| compound | space group | system | functional | result | experimental value |
|---|---|---|---|---|---|
| ordered Ge0.25Si0.75O2 | P3, no. 143 | - | rigid-ion Morse (force field) | mean atomic volume 18 Å³/atom | - |
| ordered Si0.375Ge0.625 | Pmm2, no. 25 | - | WC | calculated minimum vertical band gap 0.539 eV | - |
| InGa3As4 | R3m | - | GFN1-xTB (tight binding) | mean atomic volume 24 Å³/atom | - |
| CuAl | P4/mmm, no. 123 | - | MACE-MPA-0 (machine-learned potential) | mean atomic volume 13 Å³/atom | CuAl (C2/m): volume = 14.03 Å³/atom (diffraction) |
| CdTe | P6222, no. 180 | - | DFT-PBEsol | Voigt–Reuss–Hill shear modulus 17.33 GPa; Young's modulus E in the Hill approximation 46.34 GPa; Hill-averaged Poisson ratio 0.337; polycrystalline longitudinal elastic wave velocity vl 3.277 km/s; polycrystalline shear wave velocity 1.625 km/s; Debye temperature derived from elastic moduli 174.1 K | CdTe (F-43m): shear modulus = 14 GPa (polycrystal, 298 K), Poisson's ratio = 0.4, longitudinal speed of sound = 3.08 km/s; CdTe (cubic, F-43m): Young's modulus = 36.52 GPa; CdTe (phase not stated): Debye temperature = 158 K (bulk value); CdTe (zincblende, F-43m): transverse speed of sound = 1.7 km/s (300 K) |
| VMoNb2S8 | Pm, no. 6 | - | DFT-PBEsol | ⟨d⟩ from the S site to its 3 NNs 2.392 Å | - |
| MgCd3O4 | P3m1 | -0.5% uniaxial strain along [0001] | DFT (LDA) | mean atomic volume 15 Å³/atom | - |
| InGaO3 | Cm | -0.8% uniaxial strain along [001] | DFT-PBE | hole effective mass (harmonic mean over directions) 1.880 m₀ | - |
| Al6N5P | Cm, no. 8 | ε_biax = -1% in the (001) plane | MACE-MPA-0 (machine-learned potential) | mean atomic volume 12 Å³/atom | - |
| CdSbSnCl | Pmmn, no. 59 | - | RPBE | electronic DOS in a window of about ±0.2 eV centered on the Fermi energy 0.242 states/eV per atom | - |
| Nb2TaZrN4 | R-3m, no. 166 | 12 GPa | DFT-PBE | calculated band-gap energy 0.0 eV | - |
| NbZrHfS6 | P3m1, no. 156 | - | DFT-r2SCAN | electronic DOS in a window of about ±0.2 eV centered on the Fermi energy 0.280 states/eV per atom | - |